trigonal TiNbWN3 in P3m1, no. 156 by DFT-PBEsol => atomic volume 9.9 Å^3/atom
trigonal TiYO3 in P3m1, no. 156, P = 5 GPa by DFT (r2SCAN) => net spin moment 0.20 μ_B/atom [observed: TiYO3 (orthorhombic GdFeO3-type perovskite, Pnma) at ambient pressure: saturation moment per atom = 0.168 μB (single crystal, 5 K, SQUID magnetometry)]
monoclinic Nb5Ti3N8 in P2/m, no. 10, under uniaxial strain of -3% in the [010] direction, other dimensions fixed by DFT-PBEsol (remark: doubtful: the average over energy may be far from the value at the Fermi level itself, and can even change the other way) => mean density of states in a window of roughly ±0.4 eV centred on E_F 0.431 states/eV per atom
trigonal ordered Ge0.25Si0.75O2 in P3, no. 143, P = 1.5 GPa by DFT-PBEsol => hole effective mass m_h* harmonically averaged over directions 1.907 m0
MgHg4Se3Te2 in R3m by PET-OMat-S (machine-learned potential) (remark: without LO-TO splitting) => highest-frequency Γ mode without LO–TO splitting 239 cm-1
hexagonal La5Bi3 in P6_3/mcm, no. 193 by SCAN (remark: doubtful) => mean density of states in a window of roughly ±0.4 eV centred on E_F 0.963 states/eV per atom
trigonal Ir2Pd2GeSi in P3m1, no. 156, +1% equibiaxial strain in (10-10) by DFT-PBE => mean density of states in a window of roughly ±0.2 eV centred on E_F 0.549 states/eV per atom, energy difference ΔE with respect to the unstrained lattice 1.333 meV atom⁻¹, mean biaxial stress (tension positive) 1.459 GPa
cubic LuAuSn in F-43m, no. 216, P = 2 GPa by DFT-PBE => frequency of the lowest Γ-point optical mode (negative values denote imaginary frequencies) 130.0 cm-1
tetragonal BaPbHf2O6 in P4/mmm, no. 123, -2.4% equibiaxial strain in (001) by DFT (r2SCAN) => atomic volume 13.9 Å^3/atom
4H-SiC in P63mc, -2.4% uniaxial strain along [0001], other dimensions held by PET-OMat-S (machine-learned potential) (remark: without LO-TO splitting) => highest-frequency Γ mode without LO–TO splitting 942 cm-1 [observed: unstrained SiC (3-layer polytype, F-43m): highest zone-centre phonon = 795 cm⁻¹ (Raman)]
BiSbI6, isolated sheet by DFT (LDA) => frequency of the lowest Γ-point optical mode (negative values denote imaginary frequencies) 29.54 cm-1
cubic NbNiSi in F-43m, no. 216 by DFT-PBE => theoretical density 6.549 g/cm3, mean nearest-neighbor separation 2.455 angstrom, unit-cell edge length a 5.670 angstrom, avg. NN distance at the Nb site (4 neighbors) 2.455 angstrom